Crystal	Symmetry	System	Functional	Remark	Result	lab value
β-GaN	-	at 4 GPa	GW (G0W0 from PBE)	-	calculated energy gap 2.9 eV	GaN (cubic, F-43m) at ambient pressure: band gap = 3.3 eV
monoclinic C3 Hf8 N3	C2/m	+2% biaxial strain in the (001) plane, other dimensions held	optB88-vdW	-	DOS near E_F (about ±0.4 eV) 0.448 states/eV per atom	-
NbMo2ReS8	P-6m2	-1.5% biaxial strain in the (0001) plane	PBE+D3(BJ)	-	net spin moment 0.0 μ_B/atom	-
Ga2AlN3	P3m1	at 12 GPa	GGA-PBE	-	relative volume change -5.748 %	-
monoclinic Nb7 Ni1 Si8	Pm	-	r²SCAN	-	calculated energy gap 0.0 eV	-
sphalerite (ZnS)	-	-1% biaxial strain in the (001) plane	Stillinger-Weber (force field)	-	volume per atom 20 Å³/atom	unstrained ZnS (F-43m): volume = 19.78 Å³/atom (diffraction)
orthorhombic B1 Fe1	Pnma	-	GGA-PBE	-	DOS near E_F (about ±0.2 eV) 0.772 states/eV per atom; electron spin polarization in an energy window around E_F -76.04 %; largest single-site spin moment (m_max) 1.185 μ_B	ordered moment = 1.1 μB (for Fe, 4 K, magnetisation)
cubic Li4 Nb3 Ti1	Im3̄m	-3% biaxial strain in the (111) plane	r²SCAN	-	DOS near E_F (about ±0.2 eV) 0.467 states/eV per atom; strain energy E_s 12.95 meV per atom; ⟨σ_∥⟩ (tension positive) -4.668 GPa	-
rhombohedral Sb	-	+1.5% biaxial strain in the (0001) plane	PET-MAD-S 1.6 (machine-learned potential)	-	volume per atom 32 Å³/atom	unstrained Sb (R-3m): volume = 30.21 Å³/atom (299 K, diffraction)
tetragonal Co2 Ge2 Sr1	I4/mmm	-	GGA-PBEsol	-	volume per atom 17 Å³/atom	-
orthorhombic Nb1 O8 W3	Cmmm	+3% uniaxial strain along [001]	PET-OMAD-S (machine-learned potential)	doubtful: the cells may differ in a second way, such as a distortion that only some of them made, so their differences needn't come from the stated change	strain energy E_s 30.94 meV per atom; uniaxial stress (+ tensile, − compressive) 9.381 GPa	-
Ag5CuSn2	Pm	+1% uniaxial strain along [001]	GGA-PBEsol	-	maximum distance from Ag to its first-shell neighbors 3.050 Å	-
β-GaAlO₃	-	+3% uniaxial strain along [010], other dimensions held	GGA-PBE	-	mean nearest-neighbor separation 1.833 Å; distance from gallium to the closest atom in its first coordination shell 1.977 Å; maximum distance from Ga to its first-shell neighbors 2.140 Å	-
S3 Se4 Te1 Ti4	-	isolated sheet	GFN1-xTB (tight binding)	-	calculated energy gap 0.2 eV	-
hexagonal Na1 P1 Zn1	P6₃mc	-	PET-MAD-S 1.6 (machine-learned potential)	without LO-TO splitting	top zone-centre optical mode 327 cm⁻¹	-
rhombohedral Ba1 Cl1 P1 Zr1	R3m	-	GGA-PBEsol	-	crystallographic density D_x 5.016 g/cm^3; mean nearest-neighbor separation 2.751 Å; cell parameter a 3.951 Å; lattice parameter c 21.67 Å; mean distance d_avg of the 6 nearest atoms from the Zr site 2.712 Å	-